DFT results

| crystal | space group | system | measured | functional | remark | result |
|---|---|---|---|---|---|---|
| ScMoV4 | F-43m, no. 216 | - | - | r2SCAN | - | volume 15.1 Å³/atom |
| LiAlTe2 | P3m1 | - | - | PBEsol | - | frequency of the highest optical mode at Γ in the computed cell 364.6 cm^-1 |
| alpha-Bi2SeO5 | - | +4.5% (001) biaxial strain | Bi2SeO5 (Aem2): a = 11.425, b = 16.244, c = 5.487 Å (293 K, diffraction, on the paper's own axes) | r2SCAN+D3(BJ) | - | a-axis lattice constant 11.87 Å; lattice parameter b 17.00 Å; lattice parameter c 5.365 Å; ρ 7.079 g/cc; nearest-neighbor distance averaged over all atoms 1.931 Å; shortest Se–neighbor distance in the first coordination shell 1.694 Å |
| AgCuAl2Se4 | I-42m | - | - | r2SCAN | without LO-TO splitting | highest phonon wavenumber at q = 0 (without LO–TO splitting) 385 cm^-1 |
| SrSnO3 | R-3, no. 148 | - | - | PBEsol | - | C33 155.0 GPa; C44 46.80 GPa; ν_VRH 0.325; longitudinal sound velocity v_l (polycrystalline) 5.614 km/s; transverse sound velocity v_t of the polycrystalline aggregate 2.861 km/s; Debye temperature derived from elastic moduli 389.6 K |
| MoIr2Si2 | P-3m1, no. 164 | - | - | r2SCAN | - | near-Fermi-level density of states (DOS, window half-width ≈ 0.2 eV) 0.666 states/eV per atom; directionally averaged bare plasma frequency 5.970 eV; ab-plane unscreened plasma frequency 6.146 eV; ħω_p,c 5.601 eV; ρ × λ (directional average) 8.934 10⁻¹⁶ Ω m²; bulk resistivity × MFP, basal plane 8.403 10⁻¹⁶ Ω m² |
| HfSSe | P3m1, no. 156 | at 8 GPa | - | HSE06+D3(BJ) | - | theoretical minimum vertical band gap 1.559 eV |
| Lu3SeS2 | P-3m1, no. 164 | - | - | optB88-vdW | - | near-Fermi-level density of states (DOS, window half-width ≈ 0.2 eV) 0.461 states/eV per atom |
| TiMg2 | P6/mmm, no. 191 | - | - | r2SCAN | doubtful: a missing or small moment may come from starting with too little spin, or none | bulk resistivity × MFP, basal plane 13.69 10⁻¹⁶ Ω m²; (ρλ)_c 6.314 10⁻¹⁶ Ω m² |
| Hf2Ru | P-3m1, no. 164 | - | - | LDA | doubtful: it includes the strain energy of another functional's geometry | heat of formation -0.31 eV/atom |
| SrZnAsF | P4/nmm, no. 129 | - | - | PBEsol | doubtful | lattice parameter c 9.026 Å |
| KNaZn2P2 | P4mm, no. 99 | - | - | r2SCAN | - | volume 21.1 Å³/atom |
| Al4P2AsSb | I-4, no. 82 | - | - | PBEsol | - | B_0 73 GPa |
| MgPdZn | Amm2, no. 38 | - | - | PET-MAD-S 1.6 (machine-learned potential) | - | volume 15.3 Å³/atom |
| BaSr2Ga | P4mm, no. 99 | - | - | OFR2 | doubtful: it includes the strain energy of another functional's geometry | heat of formation -0.20 eV/atom |
| CdZn5S4Se2 | P3m1 | +2.25% shear strain between [11-20] and [1-100] | - | HSE06 | - | lowest optical phonon frequency at Γ (imaginary shown as negative) 30.74 cm^-1 |
| Cd2HgS2Te | P3m1, no. 156 | - | - | PET-OMat-S (machine-learned potential) | - | lowest optical phonon frequency at Γ (imaginary shown as negative) 21.01 cm^-1 |
| Ni4AuAl3 | P4/mmm, no. 123 | - | - | PBEsol | - | B_0 179 GPa |
| Ni5GeSn | P4/mmm, no. 123 | - | - | PBEsol | without LO-TO splitting | highest phonon wavenumber at q = 0 (without LO–TO splitting) 290 cm^-1 |
| Mo3Co3Al2 | R32, no. 155 | - | - | r2SCAN | - | lowest optical phonon frequency at Γ (imaginary shown as negative) 82.52 cm^-1 |
| V3Mo3Al2C4 | P-3m1, no. 164 | - | - | PET-OMat-S (machine-learned potential) | - | volume 11.8 Å³/atom |
| HfNbGe2 | Imm2, no. 44 | constrained to the HfMoGe2 lattice | - | r2SCAN+SOC | - | near-Fermi-level density of states (DOS, window half-width ≈ 0.2 eV) 0.854 states/eV per atom; average v_F 2.248 10⁵ m/s |
| Cs2AuAs | Cmcm | - | - | RS-DDH | - | theoretical minimum vertical band gap 1.824 eV |
| ordered In0.4Sc0.6N | R3m, no. 160 | - | - | MACE-MPA-0 (machine-learned potential) | - | B_0 123 GPa |